In1 La2 N1 in P6_3/mmc
functional: HSE03
theoretical E_gap: 0.00 eV

Ba1 Fe1 O6 Ru1 in P312
functional: PET-OMat-S (machine-learned potential)
polycrystalline shear modulus in the Voigt-Reuss-Hill approximation: 25.07 GPa
Young's modulus (Voigt–Reuss–Hill average): 67.99 GPa
maximum zone-centre vibrational frequency of the computational cell: 661.4 cm-1
ΔH_mix relative to BaRu2O6 (P-31m) and BaFe2O6 (P-31m): -65.63 meV atom⁻¹
isotropic Poisson ratio (VRH): 0.356
polycrystalline longitudinal elastic wave velocity v_l: 4.864 km s⁻¹

ordered Sr0.5Ca0.5PbTe0.5Se1.5 in Pm
functional: r²SCAN
harmonic average of the effective mass of holes over crystal directions: 0.340 mₑ
maximum zone-centre vibrational frequency of the computational cell: 186.2 cm-1

β-MoGe2, ε_[001] = +1.6%, uniaxial
functional: SevenNet-0 (machine-learned potential)
energy difference ΔE with respect to the unstrained lattice: 2.098 meV atom⁻¹
uniaxial stress (tension positive): 2.634 GPa

fluorite-type SrCl2
functional: rev-vdW-DF2
average volume per atom: 28.6 A^3/atom
experimental value: volume = 28.30 Å³/atom (diffraction)

MgHg2ZnS4 in I-42m
functional: PBEsol0+SOC
theoretical E_gap: 2.47 eV

hexagonal YSi2
functional: MACE-MPA-0 (machine-learned potential)
remark: without LO-TO splitting
highest phonon wavenumber at q = 0 (without LO–TO splitting): 363 cm-1

ordered CdMnSe0.5Te1.5 in P3m1, at the lattice parameters of Cd2Zn2SeTe3
functional: r2SCAN+rVV10
highest spin magnetic moment among all atomic sites: 4.513 Bohr magnetons